DFT results

Measurements on LaSb (Fm-3m) find a volume of 33.93 Å³/atom (diffraction).
Q: What does DFT-PBEsol give for rocksalt LaSb?
A: The atomic volume is 33.5 Å3/atom.

Task: estimate the DFT-PBE result for La2FeVO6 (P4/mmm, #123).
Answer: average DOS within approximately ±0.2 eV of the Fermi level 0.451 states/eV per atom, spin polarization ratio near the Fermi energy 8.76 % and largest atomic spin magnetic moment 2.380 Bohr magnetons

Q: What does SevenNet-l3i5 (machine-learned potential) give for La2TiVS6 (Fm-3m, #225) (remark: without LO-TO splitting)?
A: The ω_max(Γ) is 460 cm-1.

Q: What does DFT-PBE give for Ni2GeSi (P21, #4)?
A: The atomic volume is 12.4 Å3/atom.

Task: estimate the DFT-PBEsol result for MgAl3B8 (Pmmm, #47).
Answer: longest B bond length in the first coordination shell 1.759 Å

Task: estimate the DFT (r2SCAN) result for PtCo3Ge2Si2 (Pm, #6).
Answer: minimum distance from Co to its nearest neighbors 2.231 Å and longest Co bond length in the first coordination shell 2.922 Å

When unstrained C (diamond, Fd-3m) is measured, the band gap is 5.47 eV (300 K).
Task: estimate the PBE0@PBE result for cubic diamond (C) (-1.5% uniaxial deformation along [110]).
Answer: calculated electronic band gap 5.81 eV

In the lab, unstrained LaAlO3 (R-3c) shows a band gap of 5.6 eV (single crystal, optical measurement).
Task: estimate the HSE06@PBE result for rhombohedral perovskite LaAlO3 (+2.4% axial strain along [1-100] at fixed cross-section).
Answer: calculated electronic band gap 5.58 eV

Task: estimate the LDA (VWN) result for LiBiO3 (R-3c, #167) (remark: doubtful).
Answer: directionally averaged hole effective mass (harmonic mean) 2.957 m_0

Task: estimate the r2SCAN+D3(BJ) result for CdSnO2 (P4mm, #99) (under an applied pressure of 2 GPa).
Answer: calculated electronic band gap 0.47 eV

Task: estimate the revPBE result for KSrLaWO6 (F-43m, #216) (remark: doubtful).
Answer: directionally averaged hole effective mass (harmonic mean) 2.165 m_0

Q: What does optB88-vdW give for SrMn2SbBi (P3m1) (remark: doubtful)?
A: The average DOS within approximately ±0.2 eV of the Fermi level is 0.284 states/eV per atom.

Q: What does DFT (r2SCAN) give for K2ZrMoO6 (P4/mmm, #123) (under an applied pressure of 8 GPa)?
A: The atomic volume is 12.7 Å3/atom.

Q: What does DFT-PBE give for Ti3Nb2Cr3N8 (Pm, #6)?
A: The average DOS within approximately ±0.4 eV of the Fermi level is 0.424 states/eV per atom, the spin polarization ratio near the Fermi energy is -1.93 % and the largest atomic spin magnetic moment is 2.213 Bohr magnetons.

Q: What does DFT-PBE give for Pb5STe4 (I4/mmm, #139) (+1.12% [001]/[100] shear strain)?
A: The elastic strain energy is 0.176 meV per atom and the shear stress τ is 0.151 GPa.

Task: estimate the DFT-PBEsol result for HfZr2TiO8 (P-42m) (at 5 GPa).
Answer: dilatation ΔV/V -2.046 %